{"compound": "InO8ScTa2", "space_group": "#8", "method": "DFT (r2SCAN)", "average nearest-neighbor distance around Sc (CN = 7) [angstrom]": 2.265, "average nearest-neighbor distance around In (CN = 7) [angstrom]": 2.306}
{"compound": "GeSi2Sn2", "space_group": "#44", "method": "DFT-LDA", "remark": "doubtful: it includes the strain energy of another functional's geometry", "ΔEf [eV/atom]": 0.1}
{"compound": "MgSSe4Zn4", "space_group": "#160", "system": "bismuth atom occupying a zinc lattice site (site 2 of 4), on 1 of 12 sublattice sites", "method": "DFT (PBE)", "M_tot per cell [Bohr magnetons]": 1, "max. atomic spin moment ms [Bohr magnetons]": 0.412}
{"compound": "BeCdSSe", "space_group": "#25", "system": "neutral vacancy on the sulfur sublattice, 32-atom supercell, elemental reference states", "method": "DFT (PBEsol)", "formation energy E_f [eV]": 2.6}
{"compound": "Cd5S2Se2Te", "space_group": "I-4m2", "method": "DFT (PBEsol)", "remark": "without LO-TO splitting", "maximum zone-center phonon frequency (no LO-TO splitting) [1/cm]": 265}
{"compound": "Al2BAs3", "space_group": "P3m1", "system": "Ge substituting for B (site 2 of 2), 1 in 6", "method": "SevenNet-l3i5 (machine-learned potential)", "substitution energy [eV]": -1.4}
{"compound": "MoSe3TeW", "space_group": "#8", "system": "neutral oxygen at an interstitial site, 24-atom supercell, elemental reference states", "method": "rVV10", "formation energy E_f [eV]": 0.1}
{"compound": "GeSb4SnTe8", "space_group": "#12", "method": "DFT-LDA", "remark": "doubtful: the gap is so narrow that the bands may be crossed or inverted", "computed band gap [eV]": 0.1}
{"compound": "MgS4SeZn4", "space_group": "#8", "system": "neutral vacancy on the zinc sublattice (site 1 of 4), cell size N_atoms = 30", "method": "DFT (PBEsol)", "average outward displacement of the defect's nearest neighbors [angstrom]": -0.169, "greatest distance moved by any host atom [angstrom]": 0.193}
{"compound": "Sb2SeTe2", "space_group": "#160", "system": "nanosheet, 1-layer-thick film", "method": "hybrid DFT (HSE06)", "computed smallest valence-to-conduction band gap at the same k-point [eV]": 1.165, "expt.": "bulk Sb2SeTe2 (alloy, R-3m): band gap 0.42 eV (98 K, FTIR)"}
{"compound": "AlInS3", "space_group": "#194", "system": "neutral vacancy on the sulfur sublattice (4-fold site), 30-atom supercell, elemental reference states", "method": "PBE+D3", "remark": "doubtful: it includes the strain energy of another functional's geometry", "formation energy E_f [eV]": 1.9}
{"compound": "cadmium(II) oxide (CdO)", "space_group": "#36", "system": "indium atom occupying a cadmium lattice site, biaxial ε∥ = +1% on (11-20), 6.25% In", "method": "DFT (PBEsol)", "a-axis lattice constant [angstrom]": 3.585, "cell length b [angstrom]": 6.364, "lattice parameter c [angstrom]": 5.742, "mean distance between the dopant and its 4 nearest neighbours [angstrom]": 2.089, "change in average atomic volume [%]": -0.043}
{"compound": "CdS3Zn2", "space_group": "#36", "method": "SevenNet-0 (machine-learned potential)", "ΔEf [eV/atom]": -0.7}
{"compound": "Ge2SbScTe5", "space_group": "#156", "system": "neutral vacancy on the scandium sublattice, 36-atom supercell, elemental reference states", "method": "DFT-LDA", "formation energy E_f [eV]": 4.4}
{"compound": "ZrSiC2", "space_group": "P63mc", "system": "(11-20) surface, 4.9 Å film", "method": "MACE-MPA-0 (machine-learned potential)", "surface energy γ [J/m^2]": 1.0}
{"compound": "CN3Nb3Ta", "space_group": "#25", "method": "DFT (PBEsol)", "electronic DOS in a window of about ±0.4 eV centered on the Fermi energy [states/eV per atom]": 0.339, "G_VRH [GPa]": 206.8, "polycrystalline Young's modulus (Hill) [GPa]": 512.9}
{"compound": "F6GeKRb", "space_group": "#156", "method": "DFT (PBE)", "ΔEf [eV/atom]": -2.7}
{"compound": "BC2N", "space_group": "Pmm2", "system": "neutral B vacancy, 32-atom cell, from the pure elements", "method": "PET-OMat-S (machine-learned potential)", "formation energy E_f [eV]": 5.9}
{"compound": "ZrN", "space_group": "P63/mmc", "system": "neutral Zr vacancy, 36-atom cell", "method": "DFT (PBE)", "electronic DOS in a window of about ±0.4 eV centered on the Fermi energy [states/eV per atom]": 0.286}
{"compound": "HfMoS4Se4W2", "space_group": "#6", "method": "r2SCAN+rVV10", "remark": "doubtful: it includes the strain energy of another functional's geometry", "ΔEf [eV/atom]": -0.9}
{"compound": "(11-20)-oriented C2SiTi surface", "space_group": "#156", "system": "4.8 Å thick film", "method": "MACE-MPA-0 (machine-learned potential)", "surface energy γ [J/m^2]": 1.9}
{"compound": "clinopyroxene magnesium metagermanate", "method": "DFT (PBEsol)", "ΔEf [eV/atom]": -2.3, "expt.": "MgGeO3 (phase not stated): formation enthalpy -1208.3 kJ/mol (298 K)"}
{"compound": "body-centered cubic elemental tin", "method": "PBE+D3", "V/N [Å³/atom]": 28, "expt.": "Sn (I41/amd): volume 27.06 Å³/atom (298 K, diffraction)"}
{"compound": "CdZn3S3Se", "space_group": "Cm", "system": "P substituting for S (site 2 of 6), 8.33% P", "method": "hybrid DFT (HSE06)", "computed widest band gap in the vicinity of the Fermi level [eV]": 1.842, "computed electronic gap between occupied and empty levels [eV]": 0.000}